* trigonal Nb6C5N [No. 162], N_{C} (q = 0) center (site 3 of 3), 36-atom simulation cell: MS2 mean density of states in a window of roughly ±0.4 eV centred on EF 0.416 states/eV per atom
* L12 AuCu3 [No. 221], Y_{Au} center, 1 in every 8 substituted: PET-MAD-S 1.6 (machine-learned potential) ΔE_sub 0.41 eV
* tetragonal ordered CuS0.5Te0.5 [No. 122]: BEEF-vdW volume 21.9 Å^3/atom
* triclinic Au2GeBi2 [No. 2], (110) surface, 7.7 Å thin film: r2SCAN mean density of states in a window of roughly ±0.2 eV centred on EF 0.365 states/eV per atom
* rhombohedral Mn2SSe2 [No. 166]: HSE06 net magnetization 1.60 μ_B/atom
* orthorhombic IrIn3 [No. 63], (001) surface, 8.7 Å thin film: r²SCAN+D3(BJ)-ATM calculated energy gap 0.00 eV [experimental value: bulk IrIn3 (P42/mnm): band gap = 0 eV (metallic, no gap)]
* trigonal Ba3Ti2MnO9 [No. 164]: PBEsol+DMFT largest persistent d-electron local moment in the paramagnet 2.967 μB, maximum short-time (τ = 0) d-shell moment 3.174 μB
* Sr4SiGe3 [Pmm2], Al substituting for Ge (site 1 of 3), 1 in 12: r2SCAN unit-cell edge length a 4.166 Å, b-axis lattice constant 4.841 Å, unit cell dimension c 11.40 Å, mean dopant–neighbour distance over the 2 closest atoms 2.606 Å, relative change in volume per atom 0.828 %
* Fe5Ir7 [Cmmm]: r2SCAN (remark: not the ground state) isotropic aggregate VP 4.384 km s⁻¹, speed of sound (shear waves, polycrystal) 1.758 km s⁻¹, θD from the mean sound velocity 249.2 K
* tetragonal Mn3Au4 [No. 139], substitutional vanadium on the manganese site (14-fold site), 1 in every 15 substituted: mBEEF (remark: not the ground state) mean density of states in a window of roughly ±0.4 eV centred on EF 0.509 states/eV per atom, spin polarisation in the vicinity of the Fermi level -35.21 %, cell spin magnetic moment 60.47 μB, highest spin magnetic moment among all atomic sites 4.117 μB
* HgTeSe2 [C2/m], sheet, 1 layer: PET-OMat-S (machine-learned potential) (remark: doubtful: it includes the strain energy of another functional's geometry) enthalpy of formation -0.03 eV atom⁻¹
* monoclinic Zr2Ta3Ge4 [No. 14], (010) surface, 13.9 Å thin film: r²SCAN+SOC work function 3.63 eV